How well do first-principles methods describe KCdF3 (Pnma)?

### Volume
| source | value | notes |
|---|---|---|
| r²SCAN+rVV10 | 14.88 Å³/atom | calculated |
| experiment | 16.13 Å³/atom | diffraction |